Computed values

We ran MACE-MPA-0 (machine-learned potential) on ordered Si₀.₅Sn₀.₅ in Cm and found that its volume is 27.0 Å^3/atom.
We ran MACE-MPA-0 (machine-learned potential) on Hf5CO4 in R-3m and found that its formation energy from the elements is -2.18 eV atom⁻¹.
When SnCO₄ in I-4 (+1.2% (001) biaxial strain) is calculated with PBE, the volume is 13.2 Å^3/atom.
When Sn₂GeC₅ in Pmm2 is calculated with PBE, the calculated bandgap energy is 0.00 eV.
We ran PBEsol on NaAlSi in P4/nmm (+0.75% (001) biaxial strain) and found that its a-axis lattice constant is 4.133 angstrom, its c-axis lattice parameter is 7.264 angstrom, its calculated density is 2.089 g/cm3, its nearest-neighbor distance averaged over all atoms is 2.746 angstrom, its smallest first-neighbour distance of sodium is 3.105 angstrom and its longest Na–neighbour distance in the first coordination sphere is 3.535 angstrom. Experimentally, unstrained NaAlSi (P4/nmm) has a = 4.135, c = 7.379 Å (diffraction).
When KH2PO3S in Cm (-0.5% biaxial strain in the (010) plane) is calculated with PBEsol (remark: without LO-TO splitting), the highest Γ-point phonon frequency is 2274 cm⁻¹.
We ran SevenNet-l3i5 (machine-learned potential) on clausthalite (PbSe) and found that its longitudinal sound velocity v_l (polycrystalline) is 3.069 km s⁻¹, its polycrystalline transverse sound velocity is 1.647 km s⁻¹ and its θ_D^el is 176.0 K. When PbSe (Fm-3m) is measured, the longitudinal speed of sound is 3200 m/s (300 K, ultrasonic pulse-echo), the transverse speed of sound is 1750 m/s (300 K, ultrasonic pulse-echo) and the Debye temperature is 138 K (200 K, calorimetric).
When beta-SiC (+1% (001) biaxial strain, out-of-plane dimension fixed) is calculated with PBE, the nearest-neighbor distance averaged over all atoms is 1.909 angstrom, the smallest first-neighbour distance of carbon is 1.909 angstrom and the longest C–neighbour distance in the first coordination sphere is 1.909 angstrom.
When MoAg in R-3m is calculated with EAM (force field), the bulk elastic modulus is 130 GPa.
We ran LDA on RuCo5 in P2/m (+1% uniaxial strain along [010]) and found that its density of states within about 0.2 eV of the Fermi energy is 1.591 states/eV per atom, its spin polarization around the Fermi energy is -28.94 % and its max. atomic spin moment m_s is 1.611 Bohr magnetons.
When Pb₂HfTiO₆ in Imm2 is calculated with MACE-MPA-0 (machine-learned potential), the bulk elastic modulus is 116 GPa.
We ran revTPSS on CSi3O8 in C2/m and found that its volume is 7.7 Å^3/atom.
We ran r2SCAN on TiSi₃O₈ in P-4m2 (uniaxial [001] strain of +2%, laterally clamped) and found that its nearest-neighbor distance averaged over all atoms is 1.636 angstrom, its smallest first-neighbour distance of titanium is 1.801 angstrom and its longest Ti–neighbour distance in the first coordination sphere is 1.801 angstrom.
When an atomically thin sheet of TaS₂ (+1.6% equibiaxial in-plane strain) is calculated with PBE, the density of states within about 0.2 eV of the Fermi energy is 0.557 states/eV per atom, the strain energy is 6.018 meV/atom and the mean in-plane 2D stress (positive = tensile) is 1.729 N/m.
When SnGeTiSiO₈ in I-4m2 (at p = 10 GPa) is calculated with revTPSS, the calculated smallest valence-to-conduction band gap at the same k-point is 1.957 eV.
When Hf₂Zr₂C₃N in R-3m (+0.8% (10-10) biaxial strain) is calculated with PBE, the volume is 12.7 Å^3/atom.
When FeNiTe₂ in P-3m1 (-1.5% (10-10) biaxial strain) is calculated with PBEsol, the volume is 16.8 Å^3/atom.
We ran PBEsol on L10 NiFe in P4/mmm and found that its calculated density is 8.760 g/cm3, its nearest-neighbor distance averaged over all atoms is 2.476 angstrom, its a-axis lattice constant is 2.476 angstrom, its c-axis lattice parameter is 3.540 angstrom and its mean bond length between the Ni site and its 12 nearest neighbours is 2.485 angstrom. Experiment gives NiFe (P4/mmm) a = 2.533, c = 3.582 Å (tetrataenite, X-ray diffraction). Experiment gives NiFe (tetrataenite, P4/mmm) a density of 8.275 g/cm³ (calculated from cell).
We ran PBEsol on SrPbIr₂O₆ in Pmn2₁ (remark: doubtful: it includes the strain energy of another functional's geometry) and found that its formation energy from the elements is -1.29 eV atom⁻¹.
When Rb2CaH4 in I4/mmm (-1% biaxial strain in the (110) plane) is calculated with mBJ, the calculated bandgap energy is 5.29 eV.
When Ga6NP5 in C222 (-1.2% biaxial strain in the (001) plane) is calculated with HSE06@PBE, the calculated smallest valence-to-conduction band gap at the same k-point is 1.526 eV.
We ran PBE on GaAlAsSb in R3m and found that its min. optical phonon freq. at Γ (imag. as negative) is 55.85 cm⁻¹.
When InLiO in P4/mmm (at p = 2.5 GPa) is calculated with PW91, the calculated bandgap energy is 0.00 eV.
When HfV₂MoN₄ in P2/m (-1.6% (001) biaxial strain) is calculated with PBE, the calculated bandgap energy is 0.00 eV.
When BaTiO3 in Amm2 is calculated with PBEsol, the a-axis lattice constant is 3.961 angstrom, the b-axis lattice constant is 5.684 angstrom, the c-axis lattice parameter is 5.707 angstrom, the calculated density is 6.028 g/cm3, the nearest-neighbor distance averaged over all atoms is 2.071 angstrom and the smallest first-neighbour distance of titanium is 1.866 angstrom. In the lab, it shows a = 3.99, b = 5.669, c = 5.682 Å (diffraction, on the paper's own axes). In the lab, BaTiO3 (P4mm) shows a density of 6 g/cm³ (300 K).
When TiNbRu₄Al₂ in R-3m (-0.5% (0001) biaxial strain) is calculated with r2SCAN, the calculated bandgap energy is 0.00 eV.
We ran PET-MAD-S 1.6 (machine-learned potential) on Ag₂CuIn in Pmm2 and found that its volume is 16.8 Å^3/atom.
When ordered PbSe₀.₅Te₀.₅ in C2/m (R-3m-ordered) is calculated with LAK, the calculated bandgap energy is 1.04 eV. In experiments on PbSe0.5Te0.5 (alloy, Fm-3m), the band gap is 0.3 eV (300 K, optical gap).
We ran PBE on Cu₄Mg₄AsP₃ in P-43m and found that its directional harmonic mean hole mass ⟨1/m_h*⟩⁻¹ is 0.167 m₀.
When anatase (TiO₂) is calculated with GFN1-xTB (tight binding) (remark: doubtful), the m_e* is 1.04 m₀. In the lab, it shows an electron mass of 1 m_e (anatase, single crystal).
We ran PBEsol on YScIn2N4 in R-3m (R-3m order with 0% unlike pairs) and found that its total energy with respect to the R3m-ordered phase is 1.773 meV/atom.
We ran PBEsol on SrAlP in P4/nmm and found that its formation energy from the elements is -0.62 eV atom⁻¹.